Simulation summary

formula & symmetry & system & experiment & functional & volume per atom [Å3/atom] \\
\hline
FeSi-type AlPt & - & - & - & LDA & 14.1 \\
titanium cobalt nickel silicide (TiCoNiSi$_{6}$) & I4mm & uniaxial strain ε = +4.5% along [100] & - & CHGNet 0.3.0 (machine-learned potential) & 14.2 \\
scandium cobalt germanide (ScCo$_{6}$Ge$_{6}$) & P6/mmm & - & - & LDA & 12.3 \\
cesium rubidium platinum iodide (CsRbPtI$_{6}$) & F-43m & - & - & revTPSS & 42.1 \\
indium sodium oxide (In$_{3}$Na$_{5}$O$_{4}$) & Cm & - & - & PBEsol & 20.7 \\
NbVMoSi6 & P2 & - & - & PET-MAD-S 1.6 (machine-learned potential) & 13.4 \\
gold scandium fluoride (AuScF$_{4}$) & R-3m & - & - & PBE & 14.0 \\
Ce2BiO2 & I4/mmm & +1.5% biaxial strain in the (100) plane & unstrained Ce2BiO2 (I4/mmm): volume 22.35 Å³/atom (diffraction) & PBEsol & 20.5 \\
lanthanum thorium tungsten boride (LaThW$_{2}$B$_{8}$) & Amm2 & biaxially strained by -0.75% in the (001) plane & - & SevenNet-0 (machine-learned potential) & 11.4 \\
titanium sulfide (TiS$_{2}$) & P-3m1 & - & volume 19.14 Å³/atom (diffraction) & optB88-vdW & 19.2 \\
Mo$_{2}$Ti$_{2}$CN & I-4m2 & at 12 GPa & - & PET-OMat-S (machine-learned potential) & 12.0 \\
NbW$_{2}$Mo intermetallic & Cmm2 & biaxially strained by -3% in the (010) plane & - & PBEsol & 15.5 \\
In2B2N3As & Cm & at 10 GPa & - & PET-MAD-S 1.6 (machine-learned potential) & 11.9 \\
K$_{3}$RbSeTe$_{4}$ & Imm2, orthorhombic & - & - & PBEsol+D3 & 39.5 \\
Au & - & - & volume 16.88 Å³/atom (293 K, diffraction) & PBE & 17.8 \\
AuLa$_{2}$Ge$_{3}$Si$_{3}$ & Amm2 & - & - & revPBE & 22.5 \\